Computed values

1. TiNi4Zn2Ge (P4/mmm), P4/mmm order with 100% unlike pairs: optB88-vdW calculated band gap 0.0 eV
2. FeCo₂Ni (I4̄m2), ε_biax = +1.6% in the (001) plane, all other strains zero: r2SCAN meta-GGA net spin moment 1.8 Bohr magnetons per atom
3. V₅CrRu₄ (P4/mmm): MACE-MPA-0 (machine-learned potential) bulk elastic modulus 237 GPa
4. CS2 (P42/mnm): MS2 (remark: doubtful) hole eff. mass (directional harmonic avg.) 1.231 m_e
5. Co3Cu2AgSb6 (R-3): r2SCAN meta-GGA mean atomic volume 19 Å³/atom
6. Ag2P2Se7 (C2/m): DFT (PBEsol) mean atomic volume 25 Å³/atom
7. MnNiZn₆ (I4/mmm), P = 3 GPa: DFT (PBEsol) reflectance at 589 nm 51.66 %, n at 589 nm 2.641, extinction coefficient at 589 nm 2.932, n at 193 nm 0.941, extinction coefficient at 193 nm 2.191
8. Co7Fe (Imm2): DFT (PBEsol) calculated band gap 0.0 eV
9. C₄Cl₃CoO₄Si (R3): HSE06+D3 lowest Γ-point phonon frequency excluding acoustic modes (imaginary reported as negative) 48.54 cm-1
10. Fr₂AgCl₆ (Fm3̄m), P = 3 GPa: r2SCAN meta-GGA DOS within ~0.2 eV of EF 0.396 states/eV per atom
11. Ti2CoNi2Si4 (P-3m1): r2SCAN meta-GGA bulk elastic modulus 167 GPa
12. Zr₂Pt₃S₅Se₅ (P3m1): sX-LDA calculated band gap 0.2 eV
13. HfTi₂N₃ (P2₁/m): MACE-MPA-0 (machine-learned potential) mean atomic volume 10 Å³/atom
14. Cd₄GeSiO₈ (P2/m): MACE-MPA-0 (machine-learned potential) bulk elastic modulus 154 GPa
15. HfFe₂Al (P4/mmm), P4/mmm chemical order, 67% hetero-pairs: PET-OMat-S (machine-learned potential) mean atomic volume 14 Å³/atom
16. Mn₂NiO₈ (P3̄), spin spiral, turn angle 120°: HSE06 hybrid DFT calculated band gap 2.0 eV
17. Y₅ScNi₂Zn₄ (C2/m), biaxially strained by +3% in the (001) plane: r2SCAN meta-GGA DOS within ~0.4 eV of EF 0.656 states/eV per atom, strain energy 14.85 meV atom⁻¹, average in-plane normal stress (+ tensile, − compressive) 3.697 GPa
18. B3 MgSe, shear strain of +3.38% between the [001] and [110] directions: HISS+SOC calculated band gap 3.8 eV [experiment: unstrained MgSe (zinc blende, F-43m): band gap 4.05 eV (300 K)]
19. Sr₄CuO₅ (I4/m): BEEF-vdW net spin moment 0.1 Bohr magnetons per atom
20. ErSb2O4Cl (P4/mmm): HSE06 hybrid DFT largest local magnetic moment (spin contribution) 2.967 Bohr magnetons
21. BaAg₂Al (Cmcm): MACE-MPA-0 (machine-learned potential) lowest Γ-point phonon frequency excluding acoustic modes (imaginary reported as negative) 34.50 cm-1
22. CoZr₄N₅ (I4/m): PET-OMat-S (machine-learned potential) (remark: not the ground state; without LO-TO splitting) highest optical phonon frequency at Γ 515 cm-1
23. Nb₄Ru₃PtSi₈ (I4̄2m): PET-OMat-S (machine-learned potential) (remark: without LO-TO splitting) highest optical phonon frequency at Γ 370 cm-1
24. C2N2Se3 (Pnma), on the lattice of C2N2S3: HSE06+D3(BJ) calculated direct band gap 2.856 eV
25. Ca₂YRuO₆ (C2/m), lattice parameters set to Ca₂ScRuO₆ values: PBEsol+DMFT maximum long-time d-shell magnetic moment in the paramagnetic phase 2.356 Bohr magnetons, highest instantaneous on-site magnetic moment of the d electrons 2.664 Bohr magnetons
26. Zr₆GeSb₂ (P6̄): PET-MAD-S 1.6 (machine-learned potential) mean atomic volume 22 Å³/atom
27. SrCaAgMg (P2₁/m): DFT (PBEsol) theoretical density 3.516 g cm⁻³, mean nearest-neighbour distance 3.037 Å
28. Ag7Cu (R-3m), -2% biaxial strain in the (0001) plane: MEAM (force field) mean atomic volume 16 Å³/atom
29. N-Nb₂O₅, biaxially strained by -3.6% in the (001) plane: PET-OMat-S (machine-learned potential) mean atomic volume 14 Å³/atom [experiment: unstrained Nb2O5 (C2/c): volume 11.91 Å³/atom (diffraction)]
30. ScAgNiGa (P63mc): r2SCAN meta-GGA formation enthalpy -0.4 eV/atom
31. CH₄N₂Se (P2₁2₁2), P = 2 GPa: rVV10 mean atomic volume 10 Å³/atom
32. SbS2H (R3m): optB88-vdW DOS within ~0.2 eV of EF 0.642 states/eV per atom, Fermi velocity averaged over the Fermi surface 4.464 10⁵ m/s